orthorhombic Ba2La2NbAs5 (space group Pmc21, no. 26) was studied in r2SCAN, where its magnetic moment per atom equals 0.00 μ_B/atom.

SnS3 (space group Pnma) was studied in r2SCAN+rVV10, where its magnetic moment per atom equals 0.00 μ_B/atom.

Within r2SCAN, monoclinic PdHfO4 (space group P2/c, no. 13) is found to have a magnetic moment per atom of 0.00 μ_B/atom.

Within r2SCAN+U, hexagonal LuCoO3 (space group P63cm, no. 185) (remark: the magnetic order is undecided) is found to have a magnetic moment per atom of 0.00 μ_B/atom.

trigonal Cu2Se3 (space group P-3m1, no. 164) (non-spin-polarized) was studied in r2SCAN+rVV10, where its V/N equals 20.0 A^3/atom.

Within r2SCAN, triclinic Cu2GeMoO6 (space group P-1, no. 2) is found to have a computed minimum direct energy gap of 1.01 eV.

Within diffusion Monte Carlo on cohesion (with LDA's fixed nodes, against r2SCAN+rVV10), tetragonal BeSO4 (space group I-4, no. 82) is found to have a diffusion Monte Carlo correction to the cohesive energy of -0.20 eV atom⁻¹.

Within r2SCAN, tetragonal RbBaHgSb (space group P4/nmm, no. 129) is found to have a D_calc of 5.76 g cm⁻³, a decomposition energy (negative if stable) of 5 meV/atom and an E_coh per atom of 2.25 eV atom⁻¹.

When MnS2 (Pa-3) is measured, the ordered moment is 5 μB (for Mn, 4.2 K). Within r2SCAN+rVV10, MnS2 (space group I-42d) is found to have a site magnetic moment (max.) of 3.02 Bohr magnetons, a volume magnetization μ0M of 0.55 T, an abs((N_↑ − N_↓)/(N_↑ + N_↓)) at EF of 100 % and an energy advantage of parallel spin alignment over the best alternative arrangement of 56 meV per magnetic atom.

orthorhombic Zr2Zn2Sn (space group Pmmm, no. 47) was studied in r2SCAN, where its V/N equals 19.0 A^3/atom.

GeV3OS4 (space group P-1) was studied in r2SCAN+rVV10 (remark: the magnetic order is undecided), where its site magnetic moment (max.) equals 1.99 Bohr magnetons, its volume magnetization μ0M equals 0.21 T, its abs((N_↑ − N_↓)/(N_↑ + N_↓)) at EF equals 95 % and its energy advantage of parallel spin alignment over the best alternative arrangement equals -30 meV per magnetic atom.

orthorhombic ZrTiVO6 (space group Pna21, no. 33) was studied in r2SCAN+U, where its heat of formation equals -3.19 eV atom⁻¹.

monoclinic Mg2Ga2O5 (space group C2/m, no. 12) was studied in r2SCAN, where its D_calc equals 4.98 g cm⁻³, its decomposition energy (negative if stable) equals 27 meV/atom and its E_coh per atom equals 5.08 eV atom⁻¹.

tetragonal CsMn2TlSb2 (space group P4mm, no. 99) was studied in HSE06, where its computed VBM–CBM gap equals 0.54 eV.

monoclinic TiPt3Sb5 (space group P21, no. 4) was studied in r2SCAN+rVV10, where its heat of formation equals -0.55 eV atom⁻¹.

cubic Fe3AlN4 (space group P-43m, no. 215) was studied in HSE06, where its computed VBM–CBM gap equals 1.94 eV.

orthorhombic SrZr2VN5 (space group Cmc21, no. 36) was studied in r2SCAN, where its magnetic moment per atom equals 0.00 μ_B/atom.

trigonal Ca2Mg3ZnP4 (0001) (space group P-3m1, no. 164) was studied in r2SCAN, where its γ_surf equals 0.72 J/m^2.

monoclinic Cu4WO5 (space group Cm, no. 8) was studied in r2SCAN, where its magnetic moment per atom equals 0.00 μ_B/atom.

When RuGa (Pm-3m) is measured, the volume is 13.64 Å³/atom (diffraction). Within r2SCAN, B2 RuGa is found to have a V/N of 13.5 A^3/atom.

Ba4CoFeN4 (space group Pnma) was studied in r2SCAN, where its V/N equals 22.1 A^3/atom.

Within r2SCAN, orthorhombic BaSr2MoSe6 (space group Pca21, no. 29) is found to have a heat of formation of -1.61 eV atom⁻¹.

Within r2SCAN+rVV10, SrGa5Sb3 (space group P-43m) is found to have an elastic shear modulus of 32 GPa and a Young's modulus of 78 GPa.

Within HSE06 with spin-orbit coupling, triclinic GeSe2S (space group P-1, no. 2) is found to have a HSE06 direct–fundamental gap difference including SOC of 0.26 eV and a HSE06 band gap reduction due to spin-orbit coupling of 0.01 eV.

Within r2SCAN, tetragonal Nb5Ge3 is found to have a heat of formation of -0.54 eV atom⁻¹.

Within r2SCAN, triclinic Ca2Ag2SiO5 (space group P-1, no. 2) (non-spin-polarized) is found to have a heat of formation of -2.35 eV atom⁻¹.

When SbAs (R-3m) is measured, the volume is 25.35 Å³/atom (diffraction). Within r2SCAN+rVV10, monoclinic SbAs (space group C2/m, no. 12) is found to have a V/N of 27.3 A^3/atom.

Within r2SCAN, tetragonal Ni2Pd11Sn3 (space group P4/mmm, no. 123) is found to have a heat of formation of -0.34 eV atom⁻¹.

Within r2SCAN, monoclinic MoGa2Si (space group C2, no. 5) is found to have a D_calc of 6.93 g cm⁻³, a decomposition energy (negative if stable) of 127 meV/atom, an E_coh per atom of 4.15 eV atom⁻¹ and a DOS at the Fermi level of 0.45 per eV per atom.

Within r2SCAN, rhombohedral CsK3CdAsP (space group R3m, no. 160) is found to have a computed VBM–CBM gap of 0.96 eV.

rhombohedral CdNiO2 (10-14) (space group R-3m, no. 166) was studied in r2SCAN+U, where its γ_surf equals 0.84 J/m^2.

Within r2SCAN, tetragonal ZnPd2SiO5 (space group P4/nmm, no. 129) is found to have a D_calc of 6.28 g cm⁻³, a decomposition energy (negative if stable) of 215 meV/atom and an E_coh per atom of 4.60 eV atom⁻¹.